## Sn₃SeTe₂ in P3̄m1, no. 164
GGA-PBE results
crystal density: 6.139 g/cm³
average nearest-neighbor distance: 3.123 angstrom
unit-cell edge length a: 4.453 angstrom
lattice parameter c: 10.87 angstrom
⟨d⟩ from the Sn site to its 6 NNs: 3.147 angstrom

## InScAl2N4 in P-42m
HSE results
calculated smallest valence-to-conduction band gap at the same k-point: 3.789 eV

## AgBiO₂ in R3̄m, no. 166
r²SCAN results
frequency of the lowest Γ-point optical mode (negative values denote imaginary frequencies): 32.42 cm⁻¹

## filled skutterudite LaRu₄P₁₂, (001) in-plane biaxial strain of -1%
r²SCAN results
calculated band gap: 0.0 eV
experiment: unstrained LaRu4P12 (Im-3): band gap = 0 eV (a metal, no gap)

## Sn5S2SeTe2 in I4mm, at 3 GPa
GGA-PBE results
volume: 28 A^3/atom

## SrHfSb₆ in Cm, no. 8, under 6 GPa
MACE-MPA-0 (machine-learned potential) results
volume: 25 A^3/atom

## TiTaNbO₆ in C2/m, no. 12
GGA-PBEsol results
volume: 11 A^3/atom

## TiV₄C₃ in P6₃/mmc, no. 194, under 5 GPa
GGA-PBEsol results
N(E) within ~0.4 eV of E_F: 0.716 states/eV per atom